DFT results

alpha-silicon nitride, [0001], [11-20] shear strain component = +3.6%
functional: HSE
theoretical min. direct gap: 6.145 eV
strain-induced change in total energy: 5.787 meV per atom
τ: 4.956 GPa
measured: unstrained Si3N4 (P31c): optical gap 5.6 eV (powder, diffuse reflectance edge)

tetragonal K2ZrBr5Cl in I4mm, at the lattice parameters of Rb2ZrBr5Cl
functional: DD-RSH-CAM
theoretical min. direct gap: 5.523 eV

hexagonal B2Cl3I3 in P-6, pressurized to 0.5 GPa
functional: rev-vdW-DF2
theoretical min. direct gap: 2.674 eV

triclinic C3H6N8 in P-1, pressurized to 0.5 GPa
functional: HSE06+D3(BJ)
theoretical min. direct gap: 5.255 eV

monoclinic Al2Ga3N3As2 in C2
functional: GGA-PBEsol
theoretical min. direct gap: 1.106 eV

triclinic C12H24N2Te2 in P-1
functional: rVV10
theoretical min. direct gap: 0.879 eV

monoclinic tetrafluorobenzene in P2_1/c, pressurized to 4 GPa
functional: HSE06+D3(BJ)
theoretical min. direct gap: 5.273 eV

rhombohedral C3H12GaN in R3m
functional: DD-r²SCANH
theoretical min. direct gap: 9.219 eV

trigonal Al5InP2As4 in P3m1, -1% strain applied along the [1-100] axis
functional: evGW@r²SCAN
theoretical min. direct gap: 2.182 eV

CsAuS2O8 in P-1, on the lattice of RbAuS2O8
functional: GW (G0W0 from HSE06)
theoretical min. direct gap: 5.644 eV

triclinic LuSeO3F in P-1, ε_biax = -1% in the (001) plane
functional: r²SCAN
theoretical min. direct gap: 4.771 eV

GaB3N2P2, sheet, +1% uniaxial strain in its plane, at right angles to a shortest lattice vector
functional: GW (G0W0 from r²SCAN)
theoretical min. direct gap: 3.800 eV

rhombohedral InAl4N2P3 in R3m
functional: GW (G0W0 from r²SCAN)
theoretical min. direct gap: 0.916 eV

cubic BYNO in Fm-3m, ε_biax = +2.4% in the (001) plane
functional: HSE06@PBE
theoretical min. direct gap: 4.714 eV
measured: unstrained Ba2YNbO6 (Fm-3m): band gap 3.8 eV (powder, diffuse reflectance)

monoclinic InAl3P2SbAs in Cm
functional: HSE
theoretical min. direct gap: 1.612 eV
hole effective mass m_h* harmonically averaged over directions: 0.253 m_0

Hf2SSe3, sheet
functional: LDA
theoretical min. direct gap: 0.659 eV

monoclinic C28H16S2 in P2_1/c, pressurized to 6 GPa
functional: HSE06+D3(BJ)
remark: doubtful: the cell isn't fully relaxed
theoretical min. direct gap: 2.540 eV

tetragonal Lu3O4I in P4/mmm
functional: DD-PBE0
theoretical min. direct gap: 2.855 eV

trigonal Zr5SSe9 in P3m1, ε_biax = -3% in the (0001) plane
functional: HSE06+D3
theoretical min. direct gap: 1.543 eV
strain-induced change in total energy: 21.04 meV per atom
average in-plane stress (tensile positive): -4.633 GPa

monoclinic Bi7SbS12 in Pm
functional: HSE06+D3(BJ)
theoretical min. direct gap: 2.002 eV

triclinic C12H10N2Te2 in P1, pressurized to 3 GPa
functional: HISS
theoretical min. direct gap: 2.514 eV

tetragonal dicalcium magnesium disilicate in P-42_1m
functional: DD-r²SCANH
theoretical min. direct gap: 8.616 eV

monoclinic In2GaP2As in Cm
functional: HSE
theoretical min. direct gap: 1.227 eV
hole effective mass m_h* harmonically averaged over directions: 0.173 m_0

cubic BeZn3S4 in P-43m
functional: HSEsol
theoretical min. direct gap: 3.976 eV
hole effective mass m_h* harmonically averaged over directions: 0.454 m_0

monoclinic Pb6Zn4Se4TeS5 in Pm, at the lattice parameters of Pb6Sn4Se4TeS5
functional: HSE
theoretical min. direct gap: 1.441 eV

In6AlSb7 in R3m
functional: GW (G0W0 from r²SCAN)
theoretical min. direct gap: 0.502 eV

tetragonal Mg4S2SeTe in P-4m2
functional: HSE
theoretical min. direct gap: 2.728 eV
hole effective mass m_h* harmonically averaged over directions: 0.631 m_0

hexagonal Ba2SrCl6 in P-62m
functional: HSE
theoretical min. direct gap: 5.742 eV
Hill-averaged shear modulus G_H: 15.94 GPa
polycrystalline Young's modulus (Hill): 41.75 GPa
C11: 58.85 GPa
C12: 31.40 GPa
C13: 24.22 GPa

C14H16N2S6 in P-1, at 4 GPa
functional: DD-r²SCANH
theoretical min. direct gap: 2.032 eV

orthorhombic BiMoN3 in Ama2, -1% strain applied along the [100] axis
functional: SCAN
theoretical min. direct gap: 1.416 eV

monoclinic Hf2ZrSe4Te2 in Cm
functional: r²SCAN+D3(BJ)
remark: doubtful: the gap is so narrow that the bands may be crossed or inverted
theoretical min. direct gap: 0.335 eV

tetragonal GaAl4N5 in I-4, [110] axis strained by +3%, remaining dimensions unchanged
functional: GW (G0W0 from r²SCAN)
theoretical min. direct gap: 5.057 eV